Calculated properties

RPBE run on hexagonal WNbS3Te (P-6m2, hexagonal) finished: computed VBM–CBM gap = 0.00 eV
RPBE run on tetragonal lithium lead nitride LiPbN (P4_2/mmc, tetragonal), pressurized to 4.5 GPa finished: computed VBM–CBM gap = 0.00 eV
AM05 run on bcc Ir finished: computed VBM–CBM gap = 0.00 eV; vs observed: Ir (phase not stated): band gap 0 eV (metallic, no gap)
PBEsol run on tetragonal titanium vanadium oxide TiVO4 (I4_1md, tetragonal), (001) in-plane biaxial strain of +1.5% finished: computed VBM–CBM gap = 0.00 eV
HSE06 run on ZB InAs finished: computed VBM–CBM gap = 0.42 eV; vs observed: band gap 0.36 eV
PBE run on hexagonal ordered Ta0.5Nb0.5N (P-62m, hexagonal), strained +4.5% in shear between [1-100] and [0001] finished: computed VBM–CBM gap = 0.00 eV
GW (G0W0@PBE) run on cubic Ge2HfTiO6 (Fm-3m, cubic) finished: computed VBM–CBM gap = 1.84 eV
HSE06@PBE run on monoclinic GaPN2O (Cm, monoclinic), (001) in-plane biaxial strain of -1.5% finished: computed VBM–CBM gap = 5.72 eV
WC run on sphalerite ZnTe finished: computed VBM–CBM gap = 0.95 eV; vs observed: band gap 2.26 eV (298 K)
PBE run on tetragonal LiAg2Al2 intermetallic (P4/nmm, tetragonal) finished: computed VBM–CBM gap = 0.00 eV
HSE06@PBE run on monoclinic tin bromide SnBr4 (P2_1/c, monoclinic) finished: computed VBM–CBM gap = 3.69 eV
HSE06@PBE run on BiYO2Te (I4mm), +2.4% uniaxial strain along [100] finished: computed VBM–CBM gap = 1.31 eV
HSE06@PBE run on monoclinic ordered Si0.5Ge2.5N4 (Pm, monoclinic), (010) in-plane biaxial strain of -2% finished: computed VBM–CBM gap = 4.30 eV
PBEsol run on hexagonal bismuth gallium indium sulfide Bi2GaInS6 (P-6m2, hexagonal), uniaxially strained by -3% along [0001] (remark: doubtful: the gap is so narrow that the bands may be crossed or inverted) finished: computed VBM–CBM gap = 0.05 eV
PBE run on tetragonal ordered W0.75Mo0.25O3 (I4mm, tetragonal), (001) in-plane biaxial strain of +0.5% finished: computed VBM–CBM gap = 0.32 eV
PBEsol run on lead tin sulfide PbSnS2, nanosheet finished: computed VBM–CBM gap = 1.38 eV
HSE03 run on alpha-BeCl2, (001) in-plane biaxial strain of +1.2% finished: computed VBM–CBM gap = 7.70 eV
B3LYP run on inverse perovskite Ba3PbO (Pm-3m), -0.8% biaxial strain in the (001) plane finished: computed VBM–CBM gap = 0.54 eV
HSE06@PBE run on monoclinic HfO2, (001) in-plane biaxial strain of +2.4% finished: computed VBM–CBM gap = 5.83 eV; vs observed: unstrained HfO2 (P21/c): band gap 5.9 eV
PBE run on Hf3S4Se2, nanosheet, -0.5% in-plane uniaxial strain perpendicular to the shortest lattice vector finished: computed VBM–CBM gap = 0.92 eV
GW (G0W0@PBEsol) run on trigonal ordered Si0.5Ge0.5 (P3m1, trigonal), (0001) in-plane biaxial strain of +1.5% finished: computed VBM–CBM gap = 0.77 eV; vs observed: Si0.5Ge0.5 (alloy, amorphous): optical gap 1.45 eV (film, hydrogenated a-Si,Ge:H, about 50 at.% Ge, glow discharge, Tauc plot)
PBE run on MoSSe, nanosheet finished: computed VBM–CBM gap = 1.55 eV
PBE run on trigonal ordered Cd0.5Zn0.5Se (P3m1, trigonal), strained +4.5% in shear between [1-100] and [0001] finished: computed VBM–CBM gap = 0.74 eV; vs observed: unstrained Cd0.5Zn0.5Se (alloy, F-43m): band gap 2.1 eV (experimental value quoted from Adachi's 2009 compilation)
PBE0 run on ScPb2NbO6 (Amm2), -1% biaxial strain in the (001) plane (remark: doubtful: the step to a band edge, which was taken from another method's bands, may not hold here) finished: computed VBM–CBM gap = 4.46 eV; vs observed: unstrained ScPb2NbO6 (alloy, Pm-3m): band gap 3.2 eV (optical absorption edge)
GW (G0W0@PBE) run on trigonal HfSnS2Se2 (P3m1, trigonal), pressurized to 4 GPa finished: computed VBM–CBM gap = 1.04 eV
PBE run on orthorhombic lanthanum platinum indium silicide LaPtInSi2 (Pmm2, orthorhombic), uniaxially strained by +2% along [100] finished: computed VBM–CBM gap = 0.00 eV
PBE run on TaMo3 (P4/mmm), on the lattice of WMo3 finished: computed VBM–CBM gap = 0.00 eV
HSE06@PBE run on Na3OI (Pm-3m), -1.2% biaxial strain in the (001) plane finished: computed VBM–CBM gap = 3.54 eV
HSE06 run on tetragonal hafnium tin oxide HfSn3O8 (I-42m, tetragonal) finished: computed VBM–CBM gap = 3.39 eV
PBE run on tetragonal ordered AlP0.5Sb0.5 (P-4m2, tetragonal) finished: computed VBM–CBM gap = 0.65 eV
r2SCAN run on orthorhombic InGaAsP (Pmm2, orthorhombic) finished: computed VBM–CBM gap = 0.51 eV
HSE06@PBE run on trigonal CdZn3S2Se2 (P3m1, trigonal), (0001) in-plane biaxial strain of -2.4% finished: computed VBM–CBM gap = 1.47 eV